Computed values

trigonal ordered Hf1.5Zr0.5BiP in P3m1, no. 156, point defect Sc_Zr, 1 in 4 by r²SCAN -> N(E) within ~0.4 eV of EF 0.350 states/eV per atom
trigonal Sn3Sb2Se6 in P-31m, no. 162 by PET-MAD-S 1.6 (machine-learned potential) -> E_form -0.29 eV atom⁻¹
antifluorite dilithium sulfide, (110) face, 12.0 Å film by PBEsol -> conduction band minimum below the vacuum level 1.92 eV
hexagonal Ta2RuAl3 in P63/mmc, no. 194 by HSE06 -> N(E) within ~0.4 eV of EF 0.468 states/eV per atom
Cu4MnSe4 in I-42m by BLYP -> N(E) within ~0.2 eV of EF 0.400 states/eV per atom, spin polarization near the Fermi level 79.01 %, largest on-site spin moment 3.535 μ_B
zircon-type scandium orthovanadate in I41/amd, no. 141, point defect La_V, 12.5% La by HSE06 -> calculated widest gap in the density of states around EF 3.183 eV, calculated energy of the lowest unoccupied state relative to the highest occupied state 0.943 eV, total magnetization of the cell 0.000 μ_B, largest on-site spin moment 0.000 μ_B [measured: undoped ScVO4 (I41/amd): optical gap 3.49 eV (77 K, lowest band of the luminescence excitation spectrum)]
Sr3ScRhO6 in R-3c, Ag substituting for Sr, 1 in 12 by MS-PBEl -> calculated widest gap in the density of states around EF 2.503 eV, calculated energy of the lowest unoccupied state relative to the highest occupied state 0.000 eV
rhombohedral ScMoO2 in R-3m, no. 166 by PBEsol -> bulk elastic modulus 195 GPa
orthorhombic MgCdZnSe3 in Imm2, no. 44 by PBEsol -> polycrystalline shear wave velocity 1.953 km/s, Debye temperature derived from elastic moduli 222.2 K
Y2Rh3PdIn2 in P3m1, neutral In-on-Y antisite (next to 6 In, 3 Pd and 5 Rh), 32-atom cell, from the pure elements by r2SCAN+rVV10 -> formation enthalpy 1.39 eV
monoclinic InAl2P3 in Cc, no. 9, (010) face, 17.8 Å film by PBEsol -> calculated E_gap 1.17 eV
tetragonal CsMg4Bi3 in P4/mmm, no. 123, point defect Zn_Mg, 1 in 16 by AM05 (remark: doubtful: it includes the strain energy of another functional's geometry) -> energy of substitution 0.76 eV
Ca6NbO8 in Fm-3m, neutral O vacancy (5-fold site), 30-atom cell by r²SCAN -> largest displacement of a host atom 0.111 Å
rhombohedral La3Rh2 in R-3, no. 148, point defect Zr_La (4-fold site), 1 in 18 by SevenNet-l3i5 (machine-learned potential) -> energy of substitution 0.57 eV
Ti5Si in Cmmm, (100) surface, 7.8 Å film by HISS -> E_vac − EF 3.77 eV
Mo4As3P in Pm, Si substituting for As (site 1 of 3), 1 in 12 by HSE06 -> energy of substitution -0.05 eV
tetragonal MoCoGa in I4mm, no. 107, (100) face, 11.0 Å film by HSE06 -> calculated E_gap 0.00 eV
monoclinic RbAlS2 in C2, no. 5, point defect V_Rb[0], 32-atom cell by PBEsol (remark: doubtful) -> total magnetization of the cell 0.115 μ_B, largest on-site spin moment 0.016 μ_B
cubic V6WGe in Pm-3, no. 200, point defect Mn_W, 1 in 4 by HSE06 -> energy of substitution 1.31 eV
monoclinic PdP2S6 in C2, no. 5 by rVV10 -> frequency of the lowest Γ-point optical mode (negative values denote imaginary frequencies) 92.65 cm⁻¹
fluorite-type PtSn2, point defect Ga_Pt, 1 in 8 by PBEsol (remark: doubtful) -> energy of substitution 2.00 eV
monoclinic Li3Lu3Se5S in Cm, no. 8 by PBEsol -> bulk elastic modulus 48 GPa
trigonal Cs2LiIrBr6 in P-3m1, no. 164, (11-20) face, 7.4 Å film by HISS -> calculated Eg^dir 4.097 eV
orthorhombic Ti3Hf2C2N3 in Imm2, no. 44, point defect V_N[0] (site 2 of 3), 50-atom cell by PBEsol -> N(E) within ~0.4 eV of EF 0.329 states/eV per atom